First-principles data

Mg3ZnSi4N8 in P1 by PBE+D3(BJ) (remark: doubtful: it includes the strain energy of another functional's geometry) -> formation enthalpy -1.14 eV/atom
Hf3S3TeSe2, sheet by GGA-PBE -> electron affinity 4.85 eV
GeSi2N4 in P21/m, (010) surface, 4.4 Å film by DFT-LDA -> average distance from each atom to its closest neighbor 1.687 angstrom, geometric slab thickness excluding atomic radii 3.624 angstrom, smallest interatomic separation 1.604 angstrom
monoclinic HfZr2Ti3N6 in No. 12 by r²SCAN -> cell parameter a 9.895 angstrom, length of lattice vector b 4.431 angstrom, lattice constant c 6.255 angstrom, density 7.507 g cm⁻³, average distance from each atom to its closest neighbor 2.195 angstrom, conventional unit-cell parameter β 108.3 °
CdZnSe2 in P3m1, (11-20) surface, 8.3 Å film by GGA-PBE -> electron affinity 4.00 eV
MnP2SnS6, freestanding sheet by DFT-LDA -> cell parameter a 6.199 angstrom, average distance from each atom to its closest neighbor 2.167 angstrom, out-of-plane distance between the outermost atoms 3.279 angstrom, mean shortest distance from S to any other atom 2.035 angstrom
rhombohedral CuAg3SO in No. 160 by r²SCAN -> formation enthalpy -0.20 eV/atom
cubic LaOF(110) slab in No. 216, film 8.2 angstroms in thickness by HSE06@PBE -> calculated VBM–CBM gap 5.28 eV
beta-Mg2P2O7(110) slab, film 15.0 angstroms in thickness by HSE06@PBE -> calculated VBM–CBM gap 6.83 eV
Fe, film with its surfaces parallel to the (001) planes, ~10 Å thick, outermost Fe replaced by Co by GGA-PBE -> N(E) within ~0.2 eV of EF 1.005 states/eV per atom, spin polarization near EF -12.82 %, max. atomic spin moment ms 2.528 μ_B
CdHfO3 in R32 by MACE-MPA-0 (machine-learned potential) -> isotropic shear modulus μ (Hill approximation) 36.00 GPa, E_Hill 98.79 GPa, C11 198.2 GPa, C12 119.4 GPa, C13 86.39 GPa, C33 183.7 GPa
trigonal CrCl3 in No. 153, freestanding sheet, number of layers: 2 by DFT-LDA -> electron affinity 5.02 eV
cubic Mg4SnPbO8 in No. 216 by GGA-PBE -> shear sound speed (polycrystalline) 3.291 km s⁻¹, elastic-constant Debye temperature TD 478.8 K
HfTa3C4 in Pm-3m, neutral C vacancy (next to 2 Hf and 4 Ta), 32-atom cell, from the pure elements by RPBE (remark: doubtful: it includes the strain energy of another functional's geometry) -> E_f 0.68 eV
monoclinic BiSb3Se2Te4 in No. 8 by PBE+D4 -> formation enthalpy -0.21 eV/atom
rutile SnO2(001) slab, film 4.8 angstroms in thickness by HSE06@PBE -> electron affinity 5.56 eV; vs expt.: SnO2 (P42/mnm): electron affinity 4.8 eV
rhombohedral Sc3InN4(11-20) slab in No. 166, film 8.0 angstroms in thickness by GGA-PBE -> calculated smallest direct gap 0.586 eV
triclinic SnSi2GeO8 in No. 2 by SevenNet-0 (machine-learned potential) -> bulk elastic modulus 225 GPa
theta-Al2O3(100) slab, film 22.9 angstroms in thickness by AM05 (remark: doubtful) -> electron affinity 3.50 eV; vs expt.: Al2O3 (phase not stated): electron affinity 1 eV
trigonal Al2AsSb(11-20) slab in No. 156, film 8.4 angstroms in thickness by HSE -> ionization energy 5.56 eV
hcp Zn(0001) slab, film 12.4 angstroms in thickness by GGA-PBEsol -> calculated VBM–CBM gap 0.00 eV; vs expt.: bulk Zn (P63/mmc): band gap 0 eV (a metal, no gap)
monoclinic SnGeSi4O12 in No. 5 by GGA-PBE -> electron band mass 0.63 m₀
Sc2AlN3 in P2/m, neutral Sc vacancy (site 3 of 3), 24-atom cell by GGA-PBE -> mean outward relaxation of the nearest neighbours around the defect 0.072 angstrom, displacement d_max of the most displaced host atom 0.139 angstrom
tetragonal PbSnO2 in No. 129, freestanding sheet, number of layers: 2 by r²SCAN+D3(BJ) -> calculated smallest direct gap 2.580 eV